First-principles data

α-lithium aluminate, -1.5% strain applied along the [0001] axis by HSE06@PBE → calculated band gap 8.34 eV
KTaO3 in Pm-3m, -4.5% uniaxial strain along [001] by HSE06@PBE → calculated direct band gap 4.522 eV; vs expt.: unstrained KTaO3 (Pm-3m): smallest direct gap = 4.15 eV (295 K, spectroscopic ellipsometry)
Cu4BrCl3 in P-43m by GFN1-xTB (tight binding) → directional harmonic mean hole mass ⟨1/mh*⟩⁻¹ 2.302 m₀, G_VRH 12.34 GPa, Hill-averaged Young's modulus 34.54 GPa, ω_max(Γ) of the simulation cell 247.6 1/cm, excess enthalpy over a mechanical mixture of F-43m CuBr and F-43m CuCl -3.304 meV atom⁻¹, ν (Hill average) 0.399
ordered LiBr0.5Cl0.5 in No. 123 by LAK → calculated band gap 6.87 eV
HfRuN in P3m1 by PW91 → density of electronic states g(E) within roughly 0.2 eV on either side of the Fermi level 0.709 states/eV per atom, mean Fermi speed 3.512 10⁵ m/s
cubic zirconium carbide, at a pressure of 3 GPa by PBEsol → mean atomic volume 12.6 A^3/atom; vs expt.: ZrC (Fm-3m) at ambient pressure: volume = 12.98 Å³/atom (298 K, diffraction)
ordered Mg0.5Hg0.5S in No. 115, -3% strain applied along the [001] axis by MS2 → calculated band gap 1.50 eV
cubic gallium arsenide, at a pressure of 0.5 GPa by PBE+D3 → mean atomic volume 23.0 A^3/atom; vs expt.: GaAs (F-43m) at ambient pressure: volume = 22.59 Å³/atom (diffraction)
hexagonal rhenium diboride, at a pressure of 4 GPa by PBEsol → product of resistivity and electron mean free path along the c direction 6.106 10⁻¹⁶ Ω m²
AgCuGa in No. 156 by r2SCAN (remark: without LO-TO splitting) → highest Γ-point phonon frequency 203 1/cm
IrAgCu2 in No. 119 by PBE → density of electronic states g(E) within roughly 0.2 eV on either side of the Fermi level 0.681 states/eV per atom, mean Fermi speed 2.647 10⁵ m/s
zinc germanium nitride in No. 166, -1% (0001) biaxial strain by PBEsol → transverse acoustic velocity vT in polycrystalline form 3.844 km s⁻¹, θD from the mean sound velocity 606.9 K